Computed values

Os2O5Cl2 (I4/mmm, No. 139) was studied in r²SCAN, from the optical spectrum, where its Drude plasma frequency equals 4.22 eV. 2H-tantalum disulfide was studied in r²SCAN+rVV10, from the optical spectrum, where its Drude plasma frequency equals 2.31 eV. When TaS2 (P63/mmc) is measured, the plasma energy is 2.98 eV (single crystal, in the basal plane, in-plane reflectivity). Cs2SbBr4 (I4/mmm, No. 139) was studied in r²SCAN+rVV10, from the optical spectrum, where its Drude plasma frequency equals 3.41 eV. Pb2In2Ba (C2/m, No. 12) was studied in r²SCAN, from the optical spectrum, where its Drude plasma frequency equals 4.68 eV. Ag3Cs4Cl3 (R-3m, No. 166) (wavelength: 633, thickness: 10) was studied in r²SCAN, from the optical spectrum, where its Drude plasma frequency equals 3.22 eV. Within r²SCAN, from the optical spectrum, AuNi4Sc (F-43m, No. 216) is found to have a Drude plasma frequency of 3.35 eV. Within PBEsol, from the optical spectrum, Al2RhLi (Fm-3m, No. 225) (wavelength: 633, thickness: 10) is found to have a Drude plasma frequency of 7.18 eV. Au6Y (R-3, No. 148) was studied in r²SCAN, from the optical spectrum, where its Drude plasma frequency equals 5.49 eV. Within r²SCAN, from the optical spectrum, In2Pt2Ba (I4/mmm, No. 139) is found to have a Drude plasma frequency of 5.33 eV. Within r²SCAN+rVV10, from the optical spectrum, B2 thorium monotelluride is found to have a Drude plasma frequency of 4.38 eV. titanium tin carbide MAX phase was studied in r²SCAN, from the optical spectrum, where its Drude plasma frequency equals 4.63 eV. ZnBN (P-3m1, No. 164) was studied in r²SCAN+rVV10, from the optical spectrum, where its Drude plasma frequency equals 4.56 eV. BiTlPt (F-43m, No. 216) (wavelength: 633, thickness: 10) was studied in PBEsol, from the optical spectrum, where its Drude plasma frequency equals 6.11 eV. Within PBEsol, from the optical spectrum, Pb2MgCa (P4/mmm, No. 123) (wavelength: 532, thickness: 10) is found to have a Drude plasma frequency of 6.83 eV. Within r²SCAN, from the optical spectrum, Os2YSiC (Cmcm, No. 63) is found to have a Drude plasma frequency of 3.54 eV. Within PBEsol, from the optical spectrum, YScSe2 (P-3m1) (wavelength: 633, thickness: 10) is found to have a Drude plasma frequency of 3.66 eV. NiMgSb (Pnma, No. 62) was studied in r²SCAN, from the optical spectrum, where its Drude plasma frequency equals 3.98 eV. Within r²SCAN, from the optical spectrum, YHg3 (P63/mmc) is found to have a Drude plasma frequency of 5.18 eV. Ir2BaSi2 (I4/mmm, No. 139) (wavelength: 633, thickness: 10) was studied in r²SCAN, from the optical spectrum, where its Drude plasma frequency equals 3.37 eV. ZrYSe2 (R-3m, No. 166) was studied in r²SCAN, from the optical spectrum, where its Drude plasma frequency equals 4.07 eV. B2 AlY was studied in r²SCAN, from the optical spectrum, where its Drude plasma frequency equals 3.77 eV. Within r²SCAN, from the optical spectrum, Bi4ThTe (P4/nmm, No. 129) is found to have a Drude plasma frequency of 6.16 eV. Within r²SCAN, from the optical spectrum, CaPtSi (P213) is found to have a Drude plasma frequency of 2.87 eV. Within r²SCAN+rVV10, from the optical spectrum, indium bismuthide (P4/nmm, No. 129) is found to have a Drude plasma frequency of 3.61 eV.